First-principles data

Compound, Space group, System, Theory, Remark, Volume per atom [A^3/atom], experiment
2H-MnBaO3, #194, at 4.5 GPa, DFT (PBEsol), not the ground state, 12.9, MnBaO3 (P63/mmc) at ambient pressure: volume = 13.54 Å³/atom (diffraction)
Sc3Al2N5, R-3m, -, DFT (PBEsol), -, 10.0, -
CoNb, #221, -, DFT (PBEsol), -, 14.1, -
wurtzite InN, -, -1% uniaxial strain along [0001], PET-MAD-S 1.6 (machine-learned potential), -, 15.5, unstrained InN (P63mc): volume = 15.39 Å³/atom (diffraction)
Ag, Fm-3m, -, SevenNet-0 (machine-learned potential), -, 18.1, volume = 17.06 Å³/atom (diffraction)
V4CN3, #221, -, DFT (r2SCAN), -, 8.7, -
Ni, Fm-3m, -, DFT (PBEsol), -, 10.4, volume = 10.94 Å³/atom (diffraction)
GaAlO3, R-3, R-3 order with 38% unlike pairs, DFT (PBEsol), -, 9.1, -
TaTiNb2Cu4, P4mm, at 8 GPa, SevenNet-l3i5 (machine-learned potential), -, 14.3, -
Al2GaSc3N6, #38, +2.4% biaxial strain in the (100) plane, DFT (PBEsol), -, 12.1, -
Hg3STe2, #156, +0.75% uniaxial strain along [0001], PET-OMAD-S (machine-learned potential), -, 31.5, -
InTlP2, #160, -, DFT (r2SCAN), -, 26.7, -
ordered Ga0.5Al0.5P, #115, -, DFT (PBE), -, 20.9, -
Cu3CdO4, #156, -, SevenNet-l3i5 (machine-learned potential), doubtful: it relaxed to a cell whose proportions differ from the given one's by over 8%, 13.0, -
GaLuPAs, #25, +0.8% biaxial strain in the (010) plane, DFT (PBE), -, 27.0, -
SnAgNi2, #216, -, MACE-MPA-0 (machine-learned potential), -, 15.1, -
Co2Pt5NiSi8, Cm, -, MACE-MPA-0 (machine-learned potential), -, 14.0, -
ZrAg2BaTe4, #35, -0.5% uniaxial strain along [010], DFT (PBE), -, 35.4, -
NbHf5N6, #12, +1.5% biaxial strain in the (001) plane, DFT (PBE), -, 11.8, -
B1 NaI, -, +2.4% biaxial strain in the (001) plane, DFT (LDA), -, 32.0, unstrained NaI (Fm-3m): volume = 33.90 Å³/atom (diffraction)
CuIr2, #140, -2% biaxial strain in the (001) plane, DFT (PBEsol), -, 13.2, -
MgTiO3, P4mm, at 10 GPa, DFT (LDA), -, 10.6, MgTiO3 (R-3) at ambient pressure: volume = 10.25 Å³/atom (diffraction)
wurtzite AlSb, #186, +0.5% biaxial strain in the (11-20) plane, r2SCAN+D4, -, 29.4, unstrained AlSb (F-43m): volume = 28.86 Å³/atom (diffraction)
epsilon-GaTe, P-6m2, -, CHGNet 0.3.0+D3(BJ) (machine-learned potential), -, 29.7, GaTe (C2/m): volume = 29.94 Å³/atom (diffraction)